PET-OMAD-S (machine-learned potential) predicts that trigonal Si2C (space group No. 164) has a volume per atom of 14.9 Å3/atom.

r²SCAN+rVV10 predicts that tetragonal Cd4S2TeSe (space group No. 99) (remark: doubtful: it relaxed to a cell whose proportions differ from the given one's by over 8%) has a volume per atom of 23.1 Å3/atom.

DFT (PBE) gives monoclinic ordered Ga0.5Al0.5N (space group No. 8) (+2% equibiaxial strain in (001)) a volume per atom of 11.5 Å3/atom.

MACE-MPA-0 (machine-learned potential) gives trigonal Cu2OSe (space group No. 156) a volume per atom of 15.2 Å3/atom.

SevenNet-0 (machine-learned potential) predicts that cubic AgSrLaTeO6 (space group No. 216) has a volume per atom of 14.5 Å3/atom.

DFT (PBEsol) gives rock-salt ScN (space group Fm-3m) a volume per atom of 11.1 Å3/atom. As measured, it has a volume of 10.94 Å³/atom (diffraction).

SevenNet-0 (machine-learned potential) gives A-type Y2O3 a volume per atom of 13.9 Å3/atom. Measurements on Y2O3 (Ia-3) find a volume of 14.91 Å³/atom (diffraction).

DFT (PBEsol) predicts that HfSnO4 (space group P4/mmm) has a volume per atom of 10.8 Å3/atom.

DFT (r2SCAN) predicts that orthorhombic PbCd2SeTe2 (space group No. 44) (P = 4 GPa) has a volume per atom of 33.7 Å3/atom.

MACE-MPA-0 (machine-learned potential) predicts that MgO2 (space group Pa-3) has a volume per atom of 9.9 Å3/atom.

CHGNet 0.3.0 (machine-learned potential) predicts that LiV2O4 spinel has a volume per atom of 10.7 Å3/atom. As measured, it has a volume of 10.00 Å³/atom (295 K, diffraction).

PET-MAD-S 1.6 (machine-learned potential) predicts that rhombohedral YGaN2 (space group No. 166) has a volume per atom of 11.9 Å3/atom.

DFT (LDA) predicts that bcc W has a volume per atom of 15.5 Å3/atom. When W (Im-3m) is measured, the volume is 15.85 Å³/atom (298 K, diffraction).

DFT (PBEsol) gives trigonal InAl2Sb3 (space group No. 156) (-0.5% [0001] uniaxial strain) a volume per atom of 30.9 Å3/atom.

PBE+U predicts that Gd2Fe15Cu2 (space group R-3m) has a volume per atom of 13.3 Å3/atom.

DFT (PBE) predicts that LaLuO2S (space group P3m1) (+0.75% biaxial strain in the (0001) plane) has a volume per atom of 22.1 Å3/atom.